First-principles data

Compound & Symmetry & Case & experiment & Method & Remark & Result \\
\hline
Cu2O & Pn-3m & +1.5% uniaxial strain along [001] & unstrained Cu2O (Pn-3m): volume = 12.97 Å³/atom (diffraction) & GGA-PBE & - & cell volume per atom 13.5 A^3/atom \\
Sc2GaN3 & P-3m1 & +2.4% biaxial strain in the (0001) plane & - & GGA-PBEsol & - & hole effective mass (harmonic mean over directions) 0.623 m0; energy difference ΔE with respect to the unstrained lattice 18.22 meV/atom; average in-plane stress (tensile positive) 11.08 GPa \\
tetragonal ZnGaAl & P4mm & - & - & PET-MAD-S 1.6 (machine-learned potential) & doubtful: it relaxed to a cell whose proportions differ from the given one's by over 8% & c$_{44}$ 16.59 GPa; Poisson's ratio from the Hill-averaged bulk and shear moduli 0.375; polycrystalline longitudinal sound velocity 4.150 km s⁻¹; v$_{t}$ (polycrystal) 1.856 km s⁻¹; elastic Debye temperature θ$_{D}$ 242.4 K \\
orthorhombic Mn$_{2}$Fe$_{3}$Ni$_{7}$ & Fmmm & under biaxial strain of -0.5% in the (001) plane & - & GGA-PBEsol & - & net magnetic moment μ 1.45 μB per atom \\
rhombohedral Ga$_{2}$InAl$_{2}$N$_{5}$ & R3m & - & - & GGA-PBEsol & - & ΔE$_{f}$ -0.50 eV per atom \\
rhombohedral PbGa & R-3m & - & - & GGA-PBE & doubtful & relative total energy (I-4m2 phase taken as zero) -67.79 meV/atom \\
tetragonal SrCaTi$_{2}$O$_{6}$ & I-42m & - & - & DFT-LDA & doubtful & electron band mass 0.79 m0 \\
PtNi3Ge4 & Pm & +1.5% biaxial strain in the (001) plane & - & PET-OMat-S (machine-learned potential) & - & energy difference ΔE with respect to the unstrained lattice 3.462 meV/atom; average in-plane stress (tensile positive) 2.513 GPa \\
trigonal Ge$_{2}$Si & P-3m1 & - & - & GGA-PBE & - & lattice constant a 3.996 Å; c 9.787 Å; D$_{calc}$ 4.255 g cm⁻³; mean distance to the closest neighbouring atom 2.427 Å \\
tetragonal Sn$_{2}$CGe & P-4m2 & - & - & r²SCAN & - & ΔE$_{f}$ 0.61 eV per atom \\
LiF (lithium fluoride) & - & - & bulk modulus = 67.1 GPa & PET-OMAD-S (machine-learned potential) & - & bulk modulus K 86 GPa \\
hexagonal Ta$_{4}$NbN$_{5}$ & P-6m2 & - & - & WC & - & electronic density of states near the Fermi level (within about 0.2 eV) 0.039 states/eV per atom \\